Calculations on ordered Ge0.25Si0.75O2 (space group No. 42) with r²SCAN yield a mean atomic volume of 18.3 Å3/atom. Calculations on CdZn2O3 (space group No. 8) with RPBE yield a mean atomic volume of 14.4 Å3/atom. Calculations on BAlSb2 (space group No. 160) with r²SCAN yield a mean atomic volume of 23.7 Å3/atom. Calculations on GeTiO4 (space group No. 65) with GGA-PBE yield a mean atomic volume of 10.2 Å3/atom. Calculations on WSnS4 (space group No. 74) ((001) in-plane biaxial strain of -2%) with MACE-MPA-0 (machine-learned potential) yield a mean atomic volume of 21.6 Å3/atom. With MACE-MPA-0 (machine-learned potential), we obtain for MgCdZnO3 (space group No. 44) (-1.5% [100] uniaxial strain) a mean atomic volume of 13.6 Å3/atom. Calculations on ordered Ta0.25Nb0.75N (space group No. 6) (-0.5% [010] uniaxial strain) with PET-OMat-S (machine-learned potential) yield a mean atomic volume of 13.3 Å3/atom. With PET-OMat-S (machine-learned potential), we obtain for Mn5Co4Ni (space group No. 123) a mean atomic volume of 11.8 Å3/atom. With DFT-LDA, we obtain for ordered In0.2Ga0.8Sb (space group No. 44) a mean atomic volume of 28.9 Å3/atom. With GGA-PBEsol, we obtain for RuCo3Si8 (space group R-3m) a mean atomic volume of 13.0 Å3/atom. Calculations on BaSrTi2O6 (space group Pm) with GGA-PBE yield a mean atomic volume of 12.9 Å3/atom. With GGA-PBEsol, we obtain for BiScO3 (space group Pm-3m) a mean atomic volume of 13.1 Å3/atom. In the lab, BiScO3 (C2) shows a volume of 13.73 Å³/atom (diffraction). Calculations on La4LuSc3O12 (space group No. 2) with r²SCAN yield a mean atomic volume of 13.7 Å3/atom. Calculations on C15 ScNi2 with GGA-PBEsol yield a mean atomic volume of 13.2 Å3/atom. Experiment gives it a volume of 13.72 Å³/atom (diffraction). With AM05, we obtain for CoPdGe (space group No. 129) a mean atomic volume of 13.2 Å3/atom. Calculations on La3Sn (space group No. 221) with r²SCAN yield a mean atomic volume of 32.1 Å3/atom. In the lab, it shows a volume of 33.65 Å³/atom (diffraction). Calculations on wurtzite aluminum nitride (space group No. 186) ((0001) in-plane biaxial strain of +1%) with r2SCAN+D4 yield a mean atomic volume of 10.5 Å3/atom. Experimentally, unstrained AlN (P63mc) has a volume of 10.43 Å³/atom (diffraction). With GGA-PBEsol, we obtain for ordered RuGe0.5Si0.5 (space group No. 11) a mean atomic volume of 13.9 Å3/atom. Calculations on In2O3 (space group P-3m1) with LAK yield a mean atomic volume of 12.8 Å3/atom. In the lab, In2O3 (R-3c) shows a volume of 12.61 Å³/atom (diffraction). Calculations on ordered Hf0.5Ti0.5Si (space group No. 26) with GGA-PBEsol yield a mean atomic volume of 15.8 Å3/atom. Calculations on FePtPdNi (space group Pmmm) with GGA-PBEsol yield a mean atomic volume of 13.0 Å3/atom. With GGA-PBEsol, we obtain for ordered In0.2Ga0.4Al0.4As (space group No. 119) a mean atomic volume of 23.8 Å3/atom. With GGA-PBEsol, we obtain for CaZnGeSb2 (space group No. 187) a mean atomic volume of 28.0 Å3/atom. Calculations on MgZn5O6 (space group No. 164) (-1% [11-20] uniaxial strain) with WC yield a mean atomic volume of 9.5 Å3/atom. With r²SCAN, we obtain for Sc2TlP3 (space group P-6m2) (at 5 GPa) a mean atomic volume of 19.5 Å3/atom. With GGA-PBE, we obtain for VCoP (space group No. 62) a mean atomic volume of 11.4 Å3/atom. Calculations on zinc-blende gallium antimonide with DFT-LDA yield a mean atomic volume of 27.8 Å3/atom. With GGA-PBEsol, we obtain for galena (lead sulfide) (space group No. 225) (+1% [110] uniaxial strain) a mean atomic volume of 25.8 Å3/atom. As measured, unstrained PbS (Fm-3m) has a volume of 26.15 Å³/atom (diffraction). With rev-vdW-DF2, we obtain for WNiAl3 (space group No. 107) (at 10 GPa) a mean atomic volume of 13.3 Å3/atom. Calculations on PtNiGe (space group P3m1) with GGA-PBE yield a mean atomic volume of 14.7 Å3/atom. Calculations on beta-Ti3Au ((001) in-plane biaxial strain of +1.6%) with r²SCAN yield a mean atomic volume of 16.8 Å3/atom. In experiments on unstrained Ti3Au (Pm-3n), the volume is 16.54 Å³/atom (diffraction). Calculations on PbGe3Te4 (space group No. 8) with GGA-PBEsol yield a mean atomic volume of 28.1 Å3/atom.